First-principles data

At the DFT (LDA) level, galena (PbS) [No. 225] (P = 3 GPa) (remark: doubtful; without LO-TO splitting) shows a highest Γ-point phonon frequency of 103 1/cm. Measurements on PbS (Fm-3m) at ambient pressure find a highest zone-centre phonon of 65 cm⁻¹ (at 300 K).

At the PET-OMAD-S (machine-learned potential) level, hexagonal close-packed Re (+2.4% equibiaxial strain in (0001)) (remark: without LO-TO splitting) shows a highest Γ-point phonon frequency of 154 1/cm.

According to DFT (LDA), NbMo [No. 221] (remark: without LO-TO splitting) has a highest Γ-point phonon frequency of 259 1/cm.

According to DFT (PBEsol), CsCl-type TiRu ((110) in-plane biaxial strain of +3%, no out-of-plane cell relaxation) (remark: without LO-TO splitting) has a highest Γ-point phonon frequency of 205 1/cm.

At the DFT (LDA) level, WTaAl₂ [No. 123] (remark: without LO-TO splitting) shows a highest Γ-point phonon frequency of 332 1/cm.

According to DFT (LDA), B1 NaF (remark: without LO-TO splitting) has a highest Γ-point phonon frequency of 278 1/cm. Experiment gives it a highest zone-centre phonon of 250.5 cm⁻¹.

At the DFT (PBEsol) level, wurtzite MgSe (+1% equibiaxial strain in (0001)) (remark: without LO-TO splitting) shows a highest Γ-point phonon frequency of 282 1/cm.

At the DFT (PBE) level, CsCl-type ZrOs (remark: without LO-TO splitting) shows a highest Γ-point phonon frequency of 183 1/cm.